Calculated properties

With r²SCAN, we obtain for TlTaF6 [No. 205] a formation energy of -3.18 eV per atom.
Calculations on the O interstitial in Hf9GeSi4 [No. 140] with r²SCAN yield a binding energy of one added O atom of 4.82 eV, a volume that one added O atom takes up of 6.5 Å³ and a change of the cell's net moment with one O atom added of 0.00 μB.
Calculations on the (112) surface plane of Ca5Ag2Sb [No. 140] with r2SCAN+rVV10 yield a work function of 2.76 eV.
With r2SCAN+U, we obtain for LiCuNiMn3O8 [No. 198] a volume of 9.9 Å³ per atom.
Calculations on NaLiPbPt2Ir4B7N7Te12 [P3] with r2SCAN+rVV10 yield a bulk modulus of 59 GPa.
Calculations on Sr8Sn7AsO24 [P1] with r2SCANh yield a density of 6.34 g/cm³ and an energy above competing phases of 56 meV/atom.
Calculations on O3-sodium ferrite with r2SCAN+U+rVV10 yield a volume of 10.5 Å³ per atom. In the lab, NaFeO2 (Pna21) shows a volume of 13.60 Å³/atom (diffraction).
With r2SCANh, we obtain for Ac3CdP3Te [R3m] a theoretical least direct gap of 1.33 eV, a density of 6.59 g/cm³ and an energy above competing phases of 48 meV/atom.
With r2SCAN+rVV10, we obtain for GeSi2Te4SeS [No. 24] a density of 4.60 g/cm³, an energy above competing phases of 39 meV/atom and a cohesive energy of 3.47 eV/atom.
Calculations on the (01-1) surface plane of BiAl(AsO3)(BO3) [No. 1] with r²SCAN yield a surface energy of 0.59 J/m².
With r²SCAN, we obtain for Cs16W7O29 [No. 6] a magnetic moment of 0.00 μB per atom.
Calculations on Mn11Pd21 [No. 123] with r²SCAN yield a volume of 14.8 Å³ per atom.
Calculations on Ni7Cu4Si [No. 47] with r²SCAN yield a shear modulus of 81 GPa and a Young's modulus of 215 GPa.
Calculations on CsAg2I3 [No. 4] with r²SCAN yield a shear modulus of 5 GPa and a Young's modulus of 14 GPa.
With r²SCAN, we obtain for CaTmAu2 [Fm-3m] a formation energy of -0.87 eV per atom.
With r²SCAN, we obtain for CsNaCa2Re2O10 [P21/m] a share of the equilibrium shape on its main form of face of 71 %, a flatness of the equilibrium shape of 6.38, an elongation of the equilibrium shape of 1.07 and a formation energy of a 5 nm particle of -2.286 eV per atom.
With r2SCAN+rVV10, we obtain for Mg3Cd3Te2Se4 [P-4m2] a volume of 29.5 Å³ per atom.
Calculations on Th5Sn3 [P63/mcm] with r²SCAN yield a formation energy of -0.56 eV per atom. As measured, Th5Sn3 (P63/mcm) has a formation enthalpy of -510.4 kJ/mol (298 K, direct synthesis calorimetry).
With r2SCAN+rVV10, we obtain for the (100) surface of In8CAs7S31F [P1] a surface energy of 0.36 J/m².
Calculations on the (105) surface of YNi2Si2 [I4/mmm] (no spin) with r²SCAN yield a work function of 3.88 eV.
With r2SCAN+rVV10, we obtain for LiMgZn12AlGeF32 [No. 1] a volume of 11.2 Å³ per atom.
With the RPA on parting layers (on PBEsol's orbitals, with vdW-DF-cx's spacing and relaxation), we obtain for Ga(TeO3)(OH) [No. 11] an exfoliation energy by the RPA of 37.6 meV/Å².
With HSE06, we obtain for HfZrTeSe3 [No. 12] a volume of 29.8 Å³ per atom.
Calculations on the (012) surface plane of TlGa5(OH)6F12 [No. 2] with r²SCAN yield a surface energy of 0.65 J/m².